{"compound": "BaB2Se6", "space_group": "#64", "method": "HSE06", "theoretical minimum direct band gap [eV]": 2.63, "theoretical band gap with SOC [eV]": 2.61}
{"compound": "MnAu (1 1 0)", "space_group": "#123", "method": "r²SCAN", "WF [eV]": 4.60}
{"compound": "ZnGa2Ge3Te2", "space_group": "#5", "system": "neutral missing tellurium atom (V_Te), at the Te-rich extreme", "method": "r²SCAN", "energy of formation [eV]": 2.65}
{"compound": "CaSn2F6", "space_group": "#14", "method": "r2SCAN+rVV10", "density [g/cm³]": 4.45, "energy above the lowest-energy combination of other phases [meV per atom]": 63, "cohesion energy [eV per atom]": 4.61}
{"compound": "YAl7N8", "space_group": "#8", "system": "substitutional nickel on the aluminum site (Ni_Al)", "method": "the study of a defect (r2SCAN, along one configuration coordinate)", "full width at half height of the defect luminescence band at 300 K [eV]": 0.53, "Huang-Rhys factor of the defect": 7.5}
{"compound": "La3Zn11 (0 1 0)", "space_group": "#71", "method": "r2SCAN+rVV10", "surface energy σ [J m⁻²]": 1.28}
{"compound": "Pb2MgO3 (1 0 1)", "space_group": "#62", "method": "r²SCAN", "surface energy σ [J m⁻²]": 0.35}
{"compound": "CoIr4", "space_group": "#87", "system": "dilute Cu impurity", "method": "r²SCAN", "solution energy of Cu [eV]": 0.27, "ΔH_sol(Cu) at saturation [eV]": 0.27, "change in crystal volume on incorporating a single copper impurity [Å3]": 0.7, "heat of solution at saturation minus that from the element [eV]": 0.00}
{"compound": "Ag2HgSI2 (0 1 0)", "space_group": "#36", "method": "r2SCAN+rVV10", "remark": "perhaps lowered by a distortion", "surface energy σ [J m⁻²]": 0.26}
{"compound": "Be2SnSiAs4", "space_group": "#82", "method": "HISS", "theoretical bandgap energy Eg from HISS [eV]": 1.58, "theoretical smallest vertical gap relative to the band gap Eg, both from HISS [eV]": 0.37}
{"compound": "Heusler LiNi2Ge (1 1 0)", "method": "RPBE", "adsorption energy of OH calculated with the RPBE functional [eV]": -0.64, "RPBE ΔE_ads(*Cl) [eV]": -1.52, "energy of adsorption of Cl minus that of OH using the Hammer–Hansen–Nørskov revised PBE (RPBE) functional [eV]": -0.879}
{"compound": "CuTaO3", "space_group": "#12", "method": "HSE06", "theoretical minimum direct band gap [eV]": 2.92, "theoretical band gap with SOC [eV]": 2.85, "experiment": "CuTaO3 (R-3c): band gap = 2.23 eV (powder, diffuse reflectance)"}
{"compound": "alpha-diiron trioxide", "space_group": "#167", "method": "r²SCAN", "Wulff-averaged surface energy [J m⁻²]": 1.302, "relative area of the most exposed facet family in the Wulff construction [%]": 39, "Wulff shape flatness": 1, "elongation of the crystal's equilibrium form": 1.01, "sphericity (Wulff construction)": 0.96, "formation energy of a 5-nanometer particle [eV per atom]": -1.586, "experiment": "mean surface energy = 1.357 J/m²"}
{"compound": "Ti4Ni4Si7", "space_group": "I4/mmm", "system": "(301) surface, no spin", "method": "r²SCAN", "surface energy σ [J m⁻²]": 1.99}
{"compound": "TiGe2O6", "space_group": "#15", "method": "HSE06", "theoretical minimum direct band gap [eV]": 5.27, "theoretical band gap with SOC [eV]": 5.21, "density [g/cm³]": 4.14, "energy above the lowest-energy combination of other phases [meV per atom]": 26}
{"compound": "10H-zinc monosulfide (11-21)", "space_group": "#186", "method": "r²SCAN", "surface energy σ [J m⁻²]": 0.62}